First-principles data

compound  symmetry  experimental value  theory  compression modulus [GPa]
BiBaK  P63/mmc  -  r2SCAN+rVV10  23
potassium metasilicate  Cmcm  -  r2SCAN meta-GGA  52
antiperovskite SnCa3O  -  -  r2SCAN meta-GGA  60
CaSn  P4/mmm  -  DFT (PBEsol)  44
NaGeI3  R3c  -  r2SCAN+rVV10  15
SnSrLi2S4  I-42m  -  r2SCAN+rVV10  44
monazite-type BiPO4  P21/c  bulk modulus 101 GPa (monazite-type monoclinic (phase II), 300 K, high-pressure powder XRD)  r2SCAN meta-GGA  108
U3TmRb3O12  R-3m  -  r2SCAN meta-GGA  131
ZrRaO3  Pm-3m  -  r2SCAN meta-GGA  160
NbGa3  I4/mmm  -  r2SCAN meta-GGA  137
Zn5Tm  P6/mmm  -  r2SCAN meta-GGA  95
Ti3Mg2CN4  R-3m  -  r2SCAN meta-GGA  225
SnCs4SiP4  C2  -  r2SCAN+rVV10  19
samarium niobate  P2/c  -  r2SCAN meta-GGA  162
YbCoC2  Amm2  -  r2SCAN meta-GGA  154
monoclinic ZrO2  P21/c  bulk modulus 159 GPa (powder, 298 K, synchrotron X-ray diffraction under hydrostatic pressure)  r2SCAN meta-GGA  189
YCsO2  P63/mmc  -  r2SCAN meta-GGA  86
Ru3LuB2  P6/mmm  -  DFT (PBEsol)  248
SrPtH4  Immm  -  r2SCAN meta-GGA  42
SrLi4P2  R-3m  -  r2SCAN meta-GGA  44
Co3BiLi2O8  R-3m  -  r2SCAN+U  136
Ho2CF2  P-3m1  -  r2SCAN meta-GGA  133
inverse perovskite SnSr3O  -  -  r2SCAN meta-GGA  49
PdPrSi3  I4mm  -  r2SCAN meta-GGA  115